Relaxed structures from a DFT study of Re on Sc's site in Sc2O3 (Ia-3)

They can include metastable forms and reference structures, such as a clean host or a free molecule. Learned potentials proposed many of the starting structures, and made any amorphous part.

A periodic cell (O48ReSc31, net moment 2 μB), relaxed in HSE06 with forces of up to 0.10 eV/Å left:
80
Lattice="0 0 -9.8336 0 9.8336 0 9.8336 0 0" pbc="T T T"
Sc 2.443 2.796 -9.824
O 3.525 1.287 -8.905
O 6.305 3.628 -8.897
O 1.392 6.198 -8.894
O 8.456 8.564 -8.873
O 8.868 1.377 -8.565
O 0.929 3.527 -8.547
O 8.54 5.867 -8.451
O 5.856 6.315 -8.548
O 3.966 8.445 -8.545
O 1.268 8.87 -8.46
O 6.198 0.941 -8.441
O 3.619 3.975 -8.446
Sc 4.91 2.459 -7.734
Sc 0 7.369 -7.728
Sc 2.795 0.009 -7.394
Sc 2.103 4.913 -7.376
Sc 7.018 4.924 -7.381
Sc 7.724 9.83 -7.371
Sc 0.011 2.442 -7.04
Sc 4.912 7.38 -7.024
O 1.287 0.929 -6.311
O 8.543 3.975 -6.32
O 3.624 5.859 -6.308
O 6.205 8.895 -6.307
O 3.973 1.387 -6.218
O 5.856 3.527 -6.212
O 0.937 6.306 -6.209
O 8.892 8.44 -6.201
O 8.444 1.293 -5.871
O 1.387 3.62 -5.862
O 6.303 6.209 -5.857
O 3.516 8.542 -5.86
Sc 4.915 -0.001 -4.919
Sc 9.831 0 -4.92
Sc 2.458 2.102 -4.926
Sc 7.378 2.814 -4.924
Sc 4.913 4.915 -4.918
Sc 9.832 4.917 -4.92
Sc 2.452 7.018 -4.912
Sc 7.374 7.731 -4.916
O 6.315 1.289 -3.978
O 3.523 3.623 -3.98
O 8.444 6.214 -3.975
O 1.385 8.542 -3.969
O 0.941 1.393 -3.637
O 8.896 3.527 -3.63
O 3.977 6.307 -3.628
O 5.859 8.445 -3.621
O 3.625 0.938 -3.53
O 6.208 3.976 -3.531
O 1.287 5.856 -3.519
O 8.545 8.902 -3.528
Sc 4.919 2.455 -2.818
Sc 9.824 7.39 -2.797
Sc 2.107 0 -2.466
Sc 2.816 4.912 -2.456
Sc 7.729 4.918 -2.462
Sc 7.038 9.824 -2.445
Sc 9.831 2.464 -2.11
Sc 4.918 7.374 -2.104
O 8.563 0.964 -1.379
O 1.293 3.965 -1.391
O 6.214 5.859 -1.391
O 3.634 8.894 -1.395
O 5.865 1.388 -1.296
O 3.974 3.515 -1.292
O 8.9 6.306 -1.291
O 0.962 8.457 -1.272
O 1.377 1.271 -0.965
O 8.439 3.634 -0.943
O 3.526 6.206 -0.939
O 6.306 8.546 -0.935
Sc 4.917 0 -0.001
Re 9.833 0.001 -0.003
Sc 7.366 2.106 -0.001
Sc 0 4.916 -0.004
Sc 4.914 4.916 -0.004
Sc 7.388 7.039 -0.013
Sc 2.464 7.726 -0.004

A periodic cell (O48ReSc31, charge -1, net moment 1 μB), relaxed in HSE06:
80
Lattice="0 0 -9.8336 0 9.8336 0 9.8336 0 0" pbc="T T T"
Sc 2.463 7.713 -9.827
O 3.529 1.288 -8.9
O 6.305 3.625 -8.899
O 1.397 6.184 -8.891
O 8.398 8.527 -8.836
O 5.865 6.301 -8.55
O 8.826 1.428 -8.542
O 0.945 3.524 -8.548
O 3.629 3.968 -8.451
O 8.546 5.85 -8.461
O 3.99 8.451 -8.535
O 6.195 0.939 -8.447
O 1.297 8.846 -8.446
Sc 4.918 2.451 -7.735
Sc 0.002 7.379 -7.744
Sc 2.796 0.001 -7.397
Sc 7.747 0.012 -7.397
Sc 2.11 4.906 -7.379
Sc 7.025 4.915 -7.389
Sc 0.003 2.436 -7.051
Sc 4.926 7.378 -7.029
O 1.294 0.935 -6.313
O 8.541 3.97 -6.315
O 3.628 5.853 -6.31
O 6.213 8.892 -6.306
O 3.974 1.384 -6.215
O 5.86 3.524 -6.215
O 0.942 6.298 -6.217
O 8.903 8.442 -6.208
O 8.457 1.296 -5.855
O 1.39 3.619 -5.865
O 6.306 6.202 -5.865
O 3.527 8.536 -5.867
Sc 2.455 2.095 -4.918
Sc 7.38 2.805 -4.922
Sc 0.002 4.915 -4.923
Sc 4.917 4.91 -4.924
Sc 2.45 7.018 -4.921
Sc 7.381 7.728 -4.93
Sc 0.004 9.832 -4.923
Sc 4.915 9.828 -4.921
O 6.303 1.285 -3.984
O 3.53 3.62 -3.982
O 8.441 6.204 -3.983
O 1.371 8.534 -4.004
O 0.939 1.388 -3.64
O 8.895 3.531 -3.631
O 3.976 6.299 -3.632
O 5.861 8.435 -3.633
O 8.538 8.895 -3.552
O 3.621 0.93 -3.536
O 6.208 3.969 -3.537
O 1.294 5.848 -3.541
Sc 4.916 2.441 -2.819
Sc 9.823 7.401 -2.79
Sc 2.813 4.916 -2.462
Sc 7.732 4.913 -2.466
Sc 2.082 9.81 -2.434
Sc 7.046 9.819 -2.445
Sc 0.006 2.449 -2.109
Sc 4.921 7.375 -2.111
O 8.524 1.003 -1.438
O 1.3 3.973 -1.388
O 6.214 5.855 -1.401
O 3.655 8.897 -1.39
O 5.85 1.374 -1.303
O 3.976 3.519 -1.299
O 8.9 6.284 -1.301
O 1.071 8.327 -1.336
O 1.414 1.285 -0.985
O 8.451 3.636 -0.944
O 3.546 6.198 -0.945
O 6.304 8.536 -0.945
Re 9.812 9.785 -0.056
Sc 7.39 2.099 -0.01
Sc 2.446 2.791 -0.001
Sc 0.006 4.91 -0.006
Sc 4.926 4.913 -0.008
Sc 7.413 7.044 -0.023
Sc 4.921 9.83 -0.005

A periodic cell (O48ReSc31, charge -2), relaxed in HSE06:
80
Lattice="0 0 -9.8336 0 9.8336 0 9.8336 0 0" pbc="T T T"
Sc 2.483 7.71 -9.795
O 3.537 1.298 -8.884
O 6.321 3.62 -8.898
O 1.411 6.18 -8.877
O 8.385 8.505 -8.828
O 8.91 1.355 -8.601
O 0.953 3.522 -8.545
O 8.554 5.845 -8.469
O 5.861 6.306 -8.545
O 4.016 8.465 -8.513
O 1.311 8.861 -8.455
O 6.215 0.948 -8.443
O 3.642 3.979 -8.439
Sc 0.005 7.412 -7.779
Sc 4.928 2.454 -7.732
Sc 2.101 4.911 -7.369
Sc 7.031 4.923 -7.401
Sc 2.797 9.831 -7.394
Sc 7.753 9.831 -7.414
Sc 9.831 2.435 -7.069
Sc 4.922 7.378 -7.016
O 1.293 0.943 -6.322
O 8.542 3.976 -6.324
O 3.619 5.854 -6.297
O 6.207 8.894 -6.308
O 3.978 1.386 -6.207
O 5.855 3.531 -6.211
O 0.931 6.305 -6.216
O 8.903 8.445 -6.228
O 8.445 1.305 -5.891
O 1.381 3.617 -5.861
O 6.301 6.201 -5.865
O 3.515 8.54 -5.851
Sc 9.829 0.005 -4.929
Sc 2.448 2.086 -4.902
Sc 7.381 2.806 -4.919
Sc 4.913 4.914 -4.914
Sc 9.832 4.933 -4.91
Sc 2.415 7.026 -4.904
Sc 7.377 7.74 -4.941
Sc 4.91 9.829 -4.894
O 6.302 1.288 -3.986
O 3.524 3.621 -3.979
O 8.421 6.217 -3.978
O 1.336 8.546 -4
O 0.926 1.393 -3.649
O 8.895 3.535 -3.634
O 3.967 6.307 -3.623
O 5.849 8.424 -3.627
O 8.495 8.932 -3.623
O 3.613 0.929 -3.527
O 6.204 3.965 -3.534
O 1.292 5.843 -3.542
Sc 4.911 2.424 -2.812
Sc 9.751 7.475 -2.745
Sc 2.808 4.931 -2.456
Sc 7.743 4.9 -2.461
Sc 2.029 9.784 -2.361
Sc 7.07 9.788 -2.404
Sc 0.024 2.422 -2.091
Sc 4.912 7.382 -2.095
O 8.479 1.076 -1.512
O 1.314 4.002 -1.38
O 6.218 5.855 -1.41
O 3.653 8.909 -1.366
O 5.842 1.374 -1.286
O 3.992 3.525 -1.295
O 8.895 6.242 -1.308
O 1.145 8.169 -1.341
O 1.434 1.338 -0.968
O 8.46 3.633 -0.925
O 3.564 6.196 -0.929
O 6.267 8.528 -0.925
Re 9.806 9.686 -0.236
Sc 7.444 7.063 -0.052
Sc 4.917 0.003 0
Sc 7.422 2.076 -0.012
Sc 2.464 2.805 -0.01
Sc 0.014 4.913 -0.013
Sc 4.947 4.917 -0.008

A periodic cell (O48ReSc31, charge +4), relaxed in DD-RSH-CAM with forces of up to 0.15 eV/Å left:
80
Lattice="0 0 -9.8336 0 9.8336 0 9.8336 0 0" pbc="T T T"
Sc 2.516 2.858 -9.765
Sc 2.552 7.679 -9.828
O 8.589 8.643 -9.137
O 3.561 1.306 -8.897
O 6.309 3.629 -8.897
O 1.37 6.289 -8.882
O 9.133 1.243 -8.646
O 5.851 6.311 -8.56
O 1.19 9.133 -8.592
O 6.289 0.953 -8.464
O 0.938 3.562 -8.529
O 8.531 5.928 -8.462
O 3.902 8.458 -8.535
O 3.623 3.986 -8.44
Sc 4.934 2.482 -7.715
Sc 9.822 7.279 -7.682
Sc 2.121 4.936 -7.354
Sc 7.023 4.942 -7.358
Sc 7.679 0.008 -7.281
Sc 2.857 0.07 -7.32
Sc 0.069 2.515 -6.979
Sc 4.892 7.358 -7.026
O 1.305 0.939 -6.273
O 8.556 3.98 -6.316
O 3.609 5.87 -6.289
O 8.879 8.461 -6.291
O 6.205 8.896 -6.311
O 3.985 1.395 -6.212
O 5.868 3.546 -6.227
O 0.937 6.31 -6.208
O 8.456 1.302 -5.931
O 1.393 3.624 -5.851
O 6.284 6.223 -5.872
O 3.519 8.556 -5.856
Sc 4.914 -0.001 -4.919
Sc 9.832 0 -4.92
Sc 2.481 2.122 -4.901
Sc 7.356 2.812 -4.944
Sc 4.915 4.916 -4.919
Sc 9.831 4.917 -4.92
Sc 2.475 7.023 -4.893
Sc 7.351 7.71 -4.939
O 6.311 1.277 -3.984
O 3.544 3.61 -3.967
O 8.438 6.209 -3.986
O 1.373 8.532 -3.907
O 8.896 3.524 -3.63
O 3.964 6.287 -3.614
O 5.847 8.438 -3.627
O 8.526 8.893 -3.565
O 3.626 0.937 -3.526
O 0.953 1.37 -3.547
O 6.222 3.963 -3.549
O 1.275 5.852 -3.524
Sc 9.764 7.317 -2.859
Sc 4.94 2.476 -2.813
Sc 2.153 9.821 -2.556
Sc 2.811 4.893 -2.479
Sc 7.709 4.897 -2.485
Sc 6.975 9.763 -2.519
Sc 0.009 2.554 -2.157
Sc 4.896 7.351 -2.125
O 1.302 3.903 -1.379
O 6.208 5.849 -1.397
O 3.545 8.881 -1.373
O 5.928 1.375 -1.305
O 3.978 3.52 -1.28
O 8.892 6.27 -1.308
O 8.641 0.698 -1.245
O 0.697 8.59 -1.192
O 8.461 3.544 -0.956
O 3.523 6.206 -0.94
O 6.269 8.527 -0.943
O 1.242 1.191 -0.7
Sc 7.316 6.978 -0.071
Re -0.001 -0.001 -0.003
Sc 4.916 0.001 -0.001
Sc 7.277 2.155 -0.012
Sc 0.001 4.917 -0.003
Sc 4.915 4.915 -0.004

A periodic cell (O48ReSc31, charge +3, net moment 1 μB), relaxed in DD-RSH-CAM:
80
Lattice="0 0 -9.8336 0 9.8336 0 9.8336 0 0" pbc="T T T"
Sc 2.495 2.843 -9.777
O 8.563 8.633 -9.071
O 3.561 1.308 -8.895
O 6.31 3.622 -8.899
O 1.376 6.266 -8.886
O 9.069 1.268 -8.636
O 5.857 6.312 -8.557
O 1.199 9.069 -8.567
O 6.264 0.95 -8.46
O 0.94 3.561 -8.528
O 8.534 5.923 -8.459
O 3.909 8.457 -8.538
O 3.625 3.979 -8.443
Sc 4.937 2.478 -7.71
Sc 9.83 7.312 -7.705
Sc 2.124 4.937 -7.358
Sc 7.026 4.934 -7.368
Sc 7.7 0.002 -7.316
Sc 2.842 0.059 -7.339
Sc 0.058 2.497 -6.992
Sc 4.896 7.364 -7.029
O 1.307 0.941 -6.275
O 8.553 3.976 -6.313
O 3.616 5.871 -6.291
O 8.882 8.456 -6.269
O 6.21 8.896 -6.315
O 3.978 1.393 -6.21
O 5.87 3.545 -6.218
O 0.936 6.312 -6.213
O 8.457 1.297 -5.926
O 1.393 3.626 -5.856
O 6.288 6.216 -5.875
O 3.521 8.555 -5.86
Sc -0.001 -0.001 -4.919
Sc 4.916 0 -4.92
Sc 2.477 2.125 -4.898
Sc 7.364 2.805 -4.938
Sc -0.001 4.916 -4.919
Sc 4.916 4.917 -4.92
Sc 2.468 7.027 -4.901
Sc 7.354 7.708 -4.94
O 6.311 1.278 -3.978
O 3.545 3.617 -3.964
O 8.439 6.207 -3.983
O 1.375 8.535 -3.912
O 0.949 1.378 -3.57
O 8.895 3.521 -3.626
O 3.961 6.287 -3.619
O 5.852 8.44 -3.629
O 8.524 8.893 -3.564
O 3.622 0.937 -3.524
O 6.215 3.962 -3.548
O 1.278 5.858 -3.525
Sc 4.935 2.468 -2.808
Sc 9.772 7.337 -2.847
Sc 2.804 4.897 -2.471
Sc 7.708 4.897 -2.481
Sc 2.13 9.832 -2.524
Sc 6.988 9.773 -2.499
Sc 0.001 2.521 -2.134
Sc 4.895 7.356 -2.128
O 1.296 3.91 -1.378
O 6.206 5.853 -1.396
O 3.565 8.883 -1.38
O 8.633 0.764 -1.272
O 5.922 1.376 -1.3
O 3.975 3.522 -1.281
O 8.892 6.272 -1.311
O 0.764 8.564 -1.203
O 8.455 3.567 -0.953
O 3.52 6.21 -0.94
O 6.271 8.524 -0.943
O 1.268 1.199 -0.767
Sc 7.336 6.989 -0.062
Re 9.832 0 -0.002
Sc 7.313 2.131 -0.004
Sc 4.916 4.917 -0.002
Sc 9.831 4.917 -0.002
Sc 2.52 7.702 0
Sc 4.915 9.832 -0.003

A periodic cell (O48ReSc31, charge +2, net moment 2 μB), relaxed in DD-RSH-CAM with forces of up to 0.13 eV/Å left:
80
Lattice="0 0 -9.8336 0 9.8336 0 9.8336 0 0" pbc="T T T"
Sc 7.343 2.116 -9.822
Sc 2.477 2.827 -9.797
O 8.514 8.612 -8.997
O 3.554 1.306 -8.895
O 6.31 3.619 -8.897
O 1.376 6.256 -8.89
O 8.995 1.287 -8.589
O 5.857 6.312 -8.552
O 1.213 9.044 -8.551
O 6.239 0.95 -8.454
O 0.939 3.555 -8.534
O 8.535 5.904 -8.454
O 3.913 8.456 -8.543
O 3.622 3.977 -8.449
Sc 4.929 2.474 -7.714
Sc 9.824 7.336 -7.723
Sc 2.833 0.051 -7.351
Sc 2.115 4.931 -7.366
Sc 7.022 4.927 -7.371
Sc 7.711 0.001 -7.337
Sc 0.037 2.482 -7.007
Sc 4.896 7.369 -7.03
O 1.302 0.942 -6.284
O 8.548 3.975 -6.31
O 3.616 5.866 -6.295
O 8.884 8.451 -6.25
O 6.206 8.891 -6.313
O 3.975 1.391 -6.211
O 5.866 3.542 -6.215
O 0.935 6.311 -6.218
O 8.456 1.296 -5.9
O 1.388 3.623 -5.859
O 6.29 6.214 -5.872
O 3.521 8.553 -5.864
Sc -0.001 -0.001 -4.919
Sc 4.916 0 -4.919
Sc 2.471 2.119 -4.904
Sc 7.37 2.806 -4.931
Sc -0.001 4.916 -4.918
Sc 4.916 4.917 -4.92
Sc 2.462 7.027 -4.909
Sc 7.359 7.714 -4.934
O 6.31 1.281 -3.974
O 3.542 3.619 -3.967
O 8.443 6.21 -3.981
O 1.377 8.536 -3.938
O 0.946 1.382 -3.589
O 8.896 3.521 -3.62
O 3.965 6.291 -3.623
O 5.855 8.442 -3.628
O 8.529 8.892 -3.555
O 3.626 0.942 -3.527
O 6.215 3.966 -3.543
O 1.284 5.859 -3.527
Sc 4.934 2.463 -2.808
Sc 9.792 7.352 -2.832
Sc 2.119 0 -2.502
Sc 2.808 4.904 -2.468
Sc 7.716 4.903 -2.473
Sc 6.996 9.781 -2.487
Sc 0.008 2.497 -2.115
Sc 4.903 7.36 -2.123
O 1.296 3.93 -1.383
O 6.209 5.855 -1.389
O 3.59 8.882 -1.387
O 8.617 0.788 -1.289
O 5.919 1.378 -1.295
O 3.975 3.522 -1.285
O 8.893 6.278 -1.304
O 0.837 8.545 -1.249
O 8.455 3.577 -0.95
O 3.521 6.213 -0.943
O 6.277 8.527 -0.943
O 1.317 1.22 -0.841
Sc 4.915 -0.001 -0.004
Re 9.832 0.001 -0.003
Sc 4.916 4.917 -0.001
Sc 9.831 4.916 -0.002
Sc 7.354 7.005 -0.042
Sc 2.49 7.716 -0.016

A periodic cell (O48ReSc31, charge +1, net moment 3 μB), relaxed in DD-RSH-CAM with forces of up to 0.21 eV/Å left:
80
Lattice="0 0 -9.8336 0 9.8336 0 9.8336 0 0" pbc="T T T"
Sc 7.355 2.112 -9.831
Sc 2.465 2.817 -9.816
O 3.539 1.298 -8.896
O 6.303 3.622 -8.893
O 1.382 6.228 -8.891
O 8.501 8.579 -8.947
O 8.944 1.329 -8.582
O 6.226 0.944 -8.454
O 0.939 3.54 -8.539
O 3.62 3.972 -8.453
O 8.539 5.885 -8.454
O 5.859 6.308 -8.547
O 3.947 8.451 -8.542
O 1.253 8.944 -8.506
Sc 4.922 2.464 -7.723
Sc 0.002 7.354 -7.725
Sc 2.815 0.02 -7.369
Sc 2.11 4.922 -7.372
Sc 7.024 4.925 -7.375
Sc 7.72 9.829 -7.358
Sc 0.018 2.468 -7.019
Sc 4.906 7.371 -7.027
O 1.296 0.94 -6.296
O 8.543 3.973 -6.309
O 3.618 5.862 -6.298
O 6.209 8.89 -6.308
O 3.971 1.384 -6.215
O 5.862 3.538 -6.215
O 0.941 6.305 -6.213
O 8.888 8.451 -6.231
O 8.452 1.292 -5.888
O 1.382 3.621 -5.863
O 6.295 6.213 -5.865
O 3.525 8.546 -5.863
Sc -0.001 0 -4.918
Sc 4.916 0.001 -4.92
Sc 2.462 2.112 -4.912
Sc 7.371 2.807 -4.929
Sc 4.916 4.917 -4.92
Sc 9.832 4.916 -4.919
Sc 2.461 7.025 -4.911
Sc 7.369 7.722 -4.926
O 6.307 1.288 -3.975
O 3.538 3.62 -3.973
O 8.448 6.212 -3.976
O 1.381 8.54 -3.95
O 0.943 1.384 -3.608
O 8.889 3.528 -3.626
O 3.969 6.295 -3.622
O 5.859 8.45 -3.624
O 3.623 0.943 -3.531
O 6.213 3.971 -3.54
O 1.288 5.861 -3.529
O 8.534 8.894 -3.542
Sc 4.926 2.461 -2.811
Sc 9.811 7.366 -2.82
Sc 2.11 0.006 -2.482
Sc 2.805 4.907 -2.464
Sc 7.722 4.911 -2.466
Sc 7.015 9.813 -2.469
Sc 9.828 2.479 -2.114
Sc 4.91 7.369 -2.115
O 1.292 3.948 -1.383
O 6.211 5.86 -1.387
O 3.603 8.888 -1.386
O 8.578 0.889 -1.333
O 5.884 1.381 -1.295
O 3.972 3.526 -1.291
O 8.894 6.294 -1.3
O 0.889 8.503 -1.257
O 1.329 1.253 -0.891
O 8.449 3.605 -0.948
O 3.528 6.209 -0.946
O 6.292 8.535 -0.942
Re 9.832 -0.001 -0.002
Sc 4.917 4.917 -0.002
Sc 9.831 4.916 -0.002
Sc 7.366 7.015 -0.023
Sc 2.478 7.721 -0.007
Sc 4.915 9.832 -0.003

A periodic cell (O48ReSc31, net moment 2 μB), relaxed in DD-RSH-CAM:
80
Lattice="0 0 -9.8336 0 9.8336 0 9.8336 0 0" pbc="T T T"
Sc 2.442 2.792 -9.828
O 3.53 1.291 -8.901
O 6.296 3.626 -8.892
O 1.385 6.201 -8.893
O 8.46 8.557 -8.864
O 8.861 1.372 -8.561
O 0.934 3.531 -8.546
O 3.616 3.967 -8.454
O 8.537 5.869 -8.455
O 5.861 6.308 -8.544
O 3.963 8.452 -8.541
O 1.274 8.861 -8.464
O 6.2 0.943 -8.45
Sc 4.913 2.457 -7.729
Sc 0 7.366 -7.724
Sc 2.792 0.008 -7.393
Sc 7.72 -0.001 -7.369
Sc 2.106 4.914 -7.379
Sc 7.021 4.921 -7.379
Sc 0.006 2.444 -7.043
Sc 4.91 7.376 -7.025
O 1.29 0.935 -6.305
O 8.54 3.972 -6.31
O 3.62 5.858 -6.302
O 6.207 8.889 -6.301
O 3.966 1.381 -6.219
O 5.857 3.534 -6.214
O 0.943 6.298 -6.21
O 8.889 8.447 -6.204
O 8.452 1.295 -5.872
O 1.38 3.617 -5.869
O 6.299 6.212 -5.862
O 3.525 8.542 -5.864
Sc -0.001 -0.001 -4.919
Sc 4.916 0 -4.919
Sc 2.456 2.107 -4.922
Sc 7.375 2.81 -4.925
Sc -0.001 4.916 -4.919
Sc 4.916 4.917 -4.919
Sc 2.457 7.023 -4.914
Sc 7.375 7.726 -4.916
O 6.306 1.292 -3.974
O 3.534 3.621 -3.978
O 8.451 6.215 -3.971
O 1.38 8.538 -3.966
O 0.942 1.386 -3.635
O 8.888 3.535 -3.628
O 3.974 6.299 -3.623
O 5.864 8.452 -3.62
O 3.625 0.944 -3.538
O 6.211 3.974 -3.537
O 1.291 5.862 -3.529
O 8.542 8.898 -3.534
Sc 4.921 2.457 -2.813
Sc 9.824 7.39 -2.796
Sc 2.111 0.001 -2.469
Sc 2.809 4.91 -2.46
Sc 7.725 4.92 -2.46
Sc 7.039 9.825 -2.446
Sc 9.831 2.467 -2.114
Sc 4.919 7.377 -2.11
O 8.556 0.972 -1.375
O 1.294 3.964 -1.383
O 6.214 5.865 -1.384
O 3.631 8.889 -1.389
O 5.869 1.381 -1.297
O 3.971 3.526 -1.294
O 8.897 6.302 -1.293
O 0.971 8.461 -1.278
O 1.371 1.275 -0.974
O 8.446 3.632 -0.947
O 3.535 6.207 -0.947
O 6.301 8.542 -0.937
Sc 4.915 0 -0.003
Re 9.832 -0.001 -0.003
Sc 7.366 2.112 -0.001
Sc 4.916 4.917 -0.002
Sc 9.832 4.916 -0.002
Sc 7.389 7.039 -0.011
Sc 2.466 7.721 -0.004

A periodic cell (O48ReSc31, charge -1, net moment 1 μB), relaxed in DD-RSH-CAM with forces of up to 0.12 eV/Å left:
80
Lattice="0 0 -9.8336 0 9.8336 0 9.8336 0 0" pbc="T T T"
O 3.533 1.289 -8.9
O 6.295 3.622 -8.897
O 1.387 6.185 -8.893
O 8.405 8.522 -8.833
O 6.191 0.938 -8.456
O 8.794 1.45 -8.522
O 0.943 3.531 -8.545
O 3.623 3.964 -8.457
O 8.539 5.849 -8.466
O 5.867 6.293 -8.546
O 3.987 8.454 -8.537
O 1.309 8.826 -8.432
Sc 4.916 2.449 -7.737
Sc 9.832 7.377 -7.739
Sc 2.795 0.001 -7.399
Sc 7.745 0.013 -7.4
Sc 2.109 4.905 -7.384
Sc 7.025 4.911 -7.388
Sc 0.005 2.432 -7.052
Sc 4.928 7.379 -7.032
O 1.298 0.934 -6.305
O 8.538 3.966 -6.307
O 3.627 5.854 -6.308
O 6.217 8.89 -6.301
O 3.973 1.378 -6.22
O 5.863 3.526 -6.218
O 0.945 6.289 -6.22
O 8.901 8.448 -6.206
O 8.463 1.296 -5.852
O 1.386 3.615 -5.869
O 6.301 6.205 -5.867
O 3.536 8.531 -5.871
Sc 2.456 2.096 -4.923
Sc 7.383 2.804 -4.92
Sc 0.003 4.911 -4.925
Sc 4.918 4.909 -4.926
Sc 2.455 7.016 -4.926
Sc 7.382 7.727 -4.928
Sc 0.005 9.83 -4.923
Sc 4.917 9.828 -4.925
O 6.298 1.289 -3.981
O 3.535 3.617 -3.98
O 8.451 6.206 -3.981
O 1.371 8.527 -4.004
O 0.943 1.38 -3.641
O 8.895 3.535 -3.628
O 3.976 6.292 -3.63
O 5.864 8.443 -3.63
O 3.62 0.932 -3.545
O 6.213 3.967 -3.543
O 1.299 5.85 -3.548
O 8.54 8.889 -3.546
Sc 4.915 2.443 -2.819
Sc 0.001 7.393 -2.796
Sc 2.812 4.915 -2.462
Sc 7.732 4.915 -2.466
Sc 2.093 9.81 -2.445
Sc 7.046 9.824 -2.449
Sc 0.006 2.444 -2.111
Sc 4.922 7.374 -2.112
O 8.52 1.004 -1.426
O 1.301 3.973 -1.383
O 6.216 5.857 -1.393
O 3.652 8.892 -1.388
O 5.849 1.367 -1.309
O 3.971 3.525 -1.303
O 8.896 6.289 -1.302
O 1.06 8.35 -1.341
O 1.424 1.291 -1.008
O 6.305 8.534 -0.95
O 8.456 3.637 -0.948
O 3.548 6.202 -0.948
Sc 7.385 2.105 -0.012
Sc 2.44 2.787 0
Sc 0.004 4.91 -0.006
Sc 4.921 4.912 -0.007
Sc 7.405 7.042 -0.015
Sc 2.453 7.715 0.001
Sc 4.919 9.829 -0.007
Re 9.83 9.815 -0.02

A periodic cell (O48ReSc31, charge -2), relaxed in DD-RSH-CAM:
80
Lattice="0 0 -9.8336 0 9.8336 0 9.8336 0 0" pbc="T T T"
Sc 2.457 7.723 -9.807
O 3.532 1.296 -8.884
O 6.307 3.611 -8.9
O 1.399 6.18 -8.887
O 8.337 8.488 -8.769
O 8.847 1.402 -8.546
O 0.958 3.521 -8.542
O 3.634 3.971 -8.451
O 8.546 5.834 -8.477
O 5.867 6.292 -8.544
O 4.002 8.464 -8.519
O 6.197 0.943 -8.447
O 1.319 8.827 -8.421
Sc 9.828 7.413 -7.767
Sc 4.924 2.451 -7.735
Sc 7.741 0.013 -7.404
Sc 2.104 4.912 -7.378
Sc 7.032 4.914 -7.403
Sc 2.792 9.826 -7.393
Sc 9.831 2.439 -7.057
Sc 4.929 7.379 -7.026
O 1.298 0.949 -6.317
O 8.538 3.972 -6.308
O 3.623 5.853 -6.298
O 6.211 8.891 -6.294
O 3.977 1.38 -6.212
O 5.862 3.532 -6.215
O 0.936 6.295 -6.222
O 8.905 8.454 -6.208
O 8.461 1.31 -5.864
O 1.384 3.619 -5.866
O 6.3 6.204 -5.871
O 3.531 8.532 -5.859
Sc 0 0.002 -4.931
Sc 2.453 2.094 -4.916
Sc 7.386 2.804 -4.912
Sc 0.001 4.93 -4.913
Sc 4.921 4.914 -4.916
Sc 2.428 7.021 -4.917
Sc 7.38 7.735 -4.934
Sc 4.919 9.826 -4.905
O 6.293 1.289 -3.982
O 3.536 3.617 -3.978
O 8.435 6.215 -3.976
O 1.347 8.537 -4.007
O 0.941 1.387 -3.659
O 8.9 3.544 -3.629
O 1.3 5.846 -3.551
O 3.969 6.297 -3.626
O 5.856 8.429 -3.625
O 8.513 8.912 -3.6
O 3.614 0.928 -3.541
O 6.212 3.961 -3.538
Sc 4.916 2.426 -2.812
Sc 9.774 7.457 -2.755
Sc 2.809 4.928 -2.455
Sc 7.744 4.904 -2.459
Sc 2.072 9.804 -2.41
Sc 7.073 9.786 -2.401
Sc 0.029 2.427 -2.103
Sc 4.914 7.377 -2.099
O 8.477 1.096 -1.536
O 1.318 3.994 -1.372
O 6.221 5.855 -1.404
O 1.129 8.262 -1.36
O 3.653 8.906 -1.377
O 5.838 1.358 -1.295
O 3.985 3.532 -1.302
O 8.906 6.249 -1.313
O 1.452 1.319 -1.019
O 8.466 3.638 -0.929
O 3.56 6.204 -0.934
O 6.259 8.52 -0.931
Re 9.755 9.713 -0.16
Sc 7.421 2.075 -0.018
Sc 2.457 2.793 -0.011
Sc 0.012 4.908 -0.008
Sc 4.941 4.917 -0.009
Sc 7.443 7.067 -0.048
Sc 4.915 9.832 -0.001
